How well do first-principles methods describe C4H2N10O7 (Pc)?

Volume. Calculations give 10.76 Å³/atom with rVV10 and 10.93 Å³/atom with PET-OMAD-S+D3(BJ) (machine-learned potential). Measurements give 10.80 Å³/atom (173 K, diffraction).